Task: estimate the DFT-PBEsol result for orthorhombic CrCeN2 (space group Pnma).
Answer: average volume per atom 11.5 Å³ per atom

Task: estimate the DFT (r2SCAN) result for trigonal Cu3AsO4 (space group P-3m1).
Answer: average volume per atom 12.3 Å³ per atom

Task: estimate the DFT (r2SCAN) result for NiTa3S6 (space group P6322).
Answer: average volume per atom 17.3 Å³ per atom

Task: estimate the DFT (r2SCAN) result for orthorhombic InCa2 (space group Pnma).
Answer: average volume per atom 32.1 Å³ per atom
In the lab, it shows a volume of 32.53 Å³/atom (diffraction).

Q: What does DFT (r2SCAN) give for D024 Pd3Ti (space group P63/mmc)?
A: The average volume per atom is 14.8 Å³ per atom.
Measurements on Pd3Ti (Pm-3m) find a volume of 13.94 Å³/atom (diffraction).

Task: estimate the DFT (r2SCAN) result for trigonal Mg2CaAs2 (space group P-3m1).
Answer: average volume per atom 23.3 Å³ per atom
In the lab, it shows a volume of 23.26 Å³/atom (diffraction).

Task: estimate the r2SCAN+rVV10 result for rhombohedral H3PO4 (space group R3).
Answer: average volume per atom 10.4 Å³ per atom
When H3PO4 (P212121) is measured, the volume is 8.10 Å³/atom (295 K, diffraction).

Task: estimate the DFT (r2SCAN) result for NbFe (space group R-3m).
Answer: average volume per atom 14.8 Å³ per atom

Task: estimate the r2SCAN+U+rVV10 result for orthorhombic CoCs3Cl5 (space group Pnma).
Answer: average volume per atom 33.5 Å³ per atom
Experimentally, CoCs3Cl5 (I4/mcm) has a volume of 32.97 Å³/atom (diffraction).

Q: What does DFT (r2SCAN) give for Ba3Zr2O7 (space group I4/mmm)?
A: The average volume per atom is 16.1 Å³ per atom.

Task: estimate the DFT (r2SCAN) result for tetragonal In2FeMn (space group P4/mmm).
Answer: average volume per atom 17.4 Å³ per atom

Q: What does DFT (r2SCAN) give for tetragonal Sn4Rh (space group I41/acd)?
A: The average volume per atom is 23.2 Å³ per atom.

Task: estimate the DFT (r2SCAN) result for orthorhombic Be2ZnTe3 (space group Imm2).
Answer: average volume per atom 24.5 Å³ per atom

Task: estimate the r2SCAN+U result for Bi2FeGaO6 (space group P1).
Answer: average volume per atom 13.4 Å³ per atom

Task: estimate the DFT (r2SCAN) result for orthorhombic Bi4Th3Sr (space group Cmmm).
Answer: average volume per atom 35.2 Å³ per atom

Task: estimate the DFT (r2SCAN) result for hexagonal GaCu2 (space group P63/mmc).
Answer: average volume per atom 12.6 Å³ per atom

Q: What does optB86b-vdW give for monoclinic SnHgAg2TeSe3 (space group Cm)?
A: The average volume per atom is 29.4 Å³ per atom.

Task: estimate the r2SCAN+U result for monoclinic V7Ba8O22 (space group C2/m).
Answer: average volume per atom 15.0 Å³ per atom
In experiments on V7Ba8O22 (R-3m), the volume is 14.90 Å³/atom (diffraction).

Task: estimate the DFT (r2SCAN) result for tetragonal Pd2SrSb2 (space group P4/nmm).
Answer: average volume per atom 23.5 Å³ per atom

Q: What does DFT (r2SCAN) give for orthorhombic Al2IrCr2B2 (space group Cmmm)?
A: The average volume per atom is 10.5 Å³ per atom.

Q: What does r2SCAN+U give for monoclinic ZnFeO5P (space group Cc)?
A: The average volume per atom is 11.6 Å³ per atom.

Task: estimate the r2SCAN+rVV10 result for monoclinic SiTe2 (space group P21/c).
Answer: average volume per atom 33.7 Å³ per atom

Task: estimate the DFT (r2SCAN) result for ScAg2 (space group I4/mmm).
Answer: average volume per atom 18.6 Å³ per atom

Task: estimate the DFT (r2SCAN) result for In2GeSe (space group P-4m2).
Answer: average volume per atom 29.6 Å³ per atom